Task: estimate the PBEsol result for TiNbGa<sub>2</sub> (Pmmm, #47) ((001) biaxial strain, ε = -0.75%).
Answer: volume 15 Å³/atom

Experimentally, SnO2 (P42/mnm) has a volume of 11.92 Å³/atom (diffraction).
Task: estimate the SevenNet-0 (machine-learned potential) result for rutile SnO<sub>2</sub> (P4<sub>2</sub>/mnm, #136).
Answer: volume 13 Å³/atom

Q: What does PBEsol give for Cs<sub>2</sub>Sn<sub>2</sub>Br<sub>3</sub>I<sub>3</sub> (Cmmm, #65)?
A: The volume is 42 Å³/atom.

In the lab, Li2CuP (P-3m1) shows a volume of 13.68 Å³/atom (diffraction).
Q: What does PBE give for Li2CuP (Fm-3m)?
A: The volume is 13 Å³/atom.

Q: What does GFN1-xTB (tight binding) give for In2PAs (P3m1) (P3m1 order with 38% unlike pairs)?
A: The volume is 27 Å³/atom.

Experiment gives CdO (Fm-3m) a volume of 12.94 Å³/atom (diffraction).
Task: estimate the r2SCAN+D4 result for CdO (Fm-3m, #225).
Answer: volume 13 Å³/atom

In experiments on unstrained MnO (Fm-3m), the volume is 10.97 Å³/atom (diffraction).
Task: estimate the LDA result for MnO (I-4m2) (-1.5% biaxial strain in the (001) plane).
Answer: volume 11 Å³/atom

Q: What does PBEsol give for Pt3Ni3Pb2 (P-4m2)?
A: The volume is 15 Å³/atom.

Q: What does LDA give for Cs<sub>2</sub>SnBrClI<sub>4</sub> (I4mm, #107) ((001) biaxial strain, ε = +3%)?
A: The volume is 36 Å³/atom.

Q: What does PET-OMat-S (machine-learned potential) give for LaNi<sub>2</sub>ZnSi (I4mm, #107)?
A: The volume is 17 Å³/atom.

Experiment gives CsO2 (I4/mmm) at ambient pressure a volume of 24.55 Å³/atom (diffraction).
Task: estimate the MACE-MPA-0 (machine-learned potential) result for tetragonal CsO<sub>2</sub> (at a pressure of 2 GPa).
Answer: volume 22 Å³/atom

Q: What does EAM (force field) give for Fe<sub>6</sub>CoPt (P4/mmm, #123) (-1.2% strain applied along the [110] axis)?
A: The volume is 11 Å³/atom.

When PtZn (P4/mmm) is measured, the volume is 14.40 Å³/atom (diffraction).
Q: What does MS2 give for L10 PtZn (P4/mmm, #123)?
A: The volume is 14 Å³/atom.

Q: What does PET-MAD-S 1.6 (machine-learned potential) give for W<sub>3</sub>MoSe<sub>12</sub> (P4/mmm, #123)?
A: The volume is 29 Å³/atom.

As measured, unstrained TiN (Fm-3m) has a volume of 9.51 Å³/atom (diffraction).
Task: estimate the GFN1-xTB (tight binding) result for rock-salt TiN (Fm-3m, #225) (+0.5% strain applied along the [110] axis).
Answer: volume 9 Å³/atom

Task: estimate the SevenNet-l3i5 (machine-learned potential) result for CsLi3O2 (P-3m1).
Answer: volume 21 Å³/atom

Measurements on CoGa (Pm-3m) find a volume of 11.92 Å³/atom (diffraction).
Q: What does r2SCAN give for β-CoGa?
A: The volume is 11 Å³/atom.

Q: What does PBE+D3(BJ) give for WMoS<sub>3</sub>Te (P3m1, #156)?
A: The volume is 19 Å³/atom.

Q: What does SevenNet-l3i5 (machine-learned potential) give for Y3AlN4 (Pm)?
A: The volume is 16 Å³/atom.

Q: What does PET-OMat-S (machine-learned potential) give for Pt<sub>4</sub>GeSi<sub>3</sub> (Pm, #6)?
A: The volume is 16 Å³/atom.

Task: estimate the SevenNet-l3i5 (machine-learned potential) result for InBNSb (R3m, #160).
Answer: volume 18 Å³/atom

Measurements on TiGe2 (Fddd) find a volume of 15.97 Å³/atom (diffraction).
Task: estimate the r2SCAN result for C54 TiGe2 (Fddd).
Answer: volume 16 Å³/atom

Q: What does GFN1-xTB (tight binding) give for Ge<sub>15</sub>Si (P3m1, #156) ((0001) biaxial strain, ε = -2.4%)?
A: The volume is 23 Å³/atom.

In the lab, TiCu (P4/mmm) shows a volume of 14.08 Å³/atom (diffraction).
Task: estimate the EAM (force field) result for TiCu (C2/m, #12) (remark: doubtful: it relaxed to a cell whose proportions differ from the given one's by over 8%).
Answer: volume 15 Å³/atom